## CrLaSc2Te6 [Cmc21]
HSE results
energy of formation: -1.29 eV/atom

## HgAsF6 [R-3]
r²SCAN+rVV10 results
energy of formation: -2.01 eV/atom

## Pb2Y3SbTe8 [C2/m]
r²SCAN+rVV10 results
density: 6.09 g/cm³
energy above competing phases: 42 meV/atom
cohesive energy: 4.01 eV/atom

## Cu4Ge4LiMg4 [P-43m]
GGA-PBEsol results
bulk modulus: 79 GPa

## B2Li2Mg [R-3m], spin-orbit: if heavy
anisotropic Eliashberg theory in r²SCAN results
superconducting temperature by anisotropic Eliashberg theory in r2SCAN, with any correction for spin-orbit coupling: 35.1 K

## Mo2Tc2C [R-3m], (01-15) surface
r²SCAN results
work function: 4.56 eV

## AgBi5Te2 [R3m], (11-20) surface
r²SCAN+rVV10 results
surface energy: 0.55 J/m2

## O6Pt2V [C2/m], temperature: 300
HSE results
share of the heat-carrying phonons' scattering that is by four-phonon collisions at 300 K by the Boltzmann equation in HSE06: 3.7 %
free path beyond which half of the heat is carried at 300 K by the Boltzmann equation in HSE06: 145.4 nm

## BaMgSiSr4Te4 [P4/nmm]
r²SCAN results
bulk modulus: 34 GPa

## NiSc [Pm-3m]
the RPA on the volume (on r²SCAN's orbitals) results
volume by the RPA: 15.79 Å³ per atom
measured: volume = 15.94 Å³/atom (diffraction)

## Cu4MgNb2Te8 [C2]
r²SCAN results
net moment: 0.00 μB/atom

## B6Nb5Ni2Re [Amm2], (1 0 2) surface, treated as non-magnetic
r²SCAN results
surface energy: 3.31 J/m2

## HfLuPt2Sn2 [I-42d], (0 0 1) surface
r²SCAN results
surface energy: 1.57 J/m2

## beta-platinum dioxide [Pnnm], temperature: 600, bands: hse06, doping: 21
Boltzmann transport with scattering in proportion to the density of states (r²SCAN's bands fitted to HSE06's, with spin-orbit coupling) results
Seebeck coefficient with 10²¹ electrons per cm³ at 600 K, with scattering in proportion to the density of states: -200 μV/K
Seebeck coefficient with 10²¹ holes per cm³ at 600 K, with scattering in proportion to the density of states: 188 μV/K

## PbCu6O8 [Fm-3m]
r²SCAN+U results
energy above competing phases: 22 meV/atom

## 2H-tungsten ditelluride [P63/mmc]
HSE results
theoretical band gap: 1.15 eV
measured: WTe2 (6-layer polytype, Pmn21): band gap = 0.03 eV (film, doped, 2 layers, 10 K, ARPES)